Simulation summary

Crystal & Space group & measured & Functional & Result \\
\hline
ZrNbMoP$_{3}$ & R3, no. 146 & - & TM & computed band-gap energy 0.00 eV \\
CaAgBi & F-43m, no. 216 & CaAgBi (P63mc): Debye temperature 185 K (single crystal, calorimetric, low-temperature Cp/T fit with T^3 and T^5 terms) & PET-OMat-S (machine-learned potential) & isotropic aggregate V$_{P}$ 3.282 km/s; speed of sound (shear waves, polycrystal) 1.789 km/s; θ$_{D}$ from the mean sound velocity 194.4 K \\